Simulation summary

SrBi2O6 (P-31m, trigonal), (11-20) surface plane, 11.1 Å slab by HSE06 hybrid DFT → ionization potential 8.2 eV
ordered W0.5Mo0.5Se2, neutral Va(W) center in a sheet, 36-site supercell by DFT (PBE) → max. atomic spin moment ms 0.000 μB
Sn2GeSeTe2 (P3m1) by MACE-MPA-0 (machine-learned potential) → min. optical phonon freq. at Γ (imag. as negative) 47.80 cm-1
C16 Zr2Ni (I4/mcm), (101) surface, 6.0 Å film by r2SCAN meta-GGA → electronic density of states near the Fermi level (within about 0.2 eV) 1.099 states/eV per atom
hcp Ni (P63/mmc), (10-10) surface, 12.9 Å film by DFT (PBE) → electronic density of states near the Fermi level (within about 0.2 eV) 1.982 states/eV per atom, spin polarisation near the Fermi level -82.50 %, max. atomic spin moment ms 0.759 μB
anatase-type zirconia (I4_1/amd, tetragonal), (110) surface plane, 4.2 Å slab by PET-OMat-S+D3(BJ) (machine-learned potential) → specific surface energy 1.9 J/m2 [observed: ZrO2 (amorphous): mean surface energy 0.7 J/m² (surface enthalpy, derived from experimental data)]
Nb2MoWS4Se4 (Pm) by r2SCAN+D3(BJ) → heat of formation -1.0 eV/atom
Sn3Ge6Se2S4Te3 (Cm) by DFT-LDA → theoretical band gap Eg 0.4 eV
Ga3AlP3As (Cm, monoclinic), (010) surface plane, 7.9 Å slab by DFT (PBEsol) → theoretical band gap Eg 1.3 eV
Zr2CN (P4/mmm) by DFT (PBE) → electronic density of states near the Fermi level (within about 0.4 eV) 0.263 states/eV per atom
HT-clinoenstatite magnesium metasilicate by MACE-MPA-0 (machine-learned potential) → heat of formation -3.0 eV/atom [observed: MgSiO3 (enstatite, Pbca): formation enthalpy -1550 kJ/mol (298 K)]
LaYAuCuO4 (P-6m2, hexagonal), Mn(Cu) center, substitution level 1/6 by r2SCAN meta-GGA → total spin magnetic moment of the cell 4 μB, max. atomic spin moment ms 3.293 μB
PdCuSi2Ge2 (R3m, rhombohedral), Sb(Si) center (10-fold site), substitution level 1/8 by DFT (PBE) → electronic density of states near the Fermi level (within about 0.4 eV) 0.376 states/eV per atom
Ti3VO8 (Cm, monoclinic) by DFT (PBE) → average nearest-neighbor distance around V (CN = 5) 1.920 Å, average nearest-neighbor distance around Ti (CN = 5) 1.933 Å
niobium, (110) surface plane, 11.5 Å slab by SCAN → work function φ 4.6 eV [observed: work function 4.63 eV ((110) face)]
SnGeSiN4 (P2_1/m, monoclinic), (010) surface plane, 7.9 Å slab by r2SCAN+D3(BJ) (remark: doubtful: it includes the strain energy of another functional's geometry) → specific surface energy 2.2 J/m2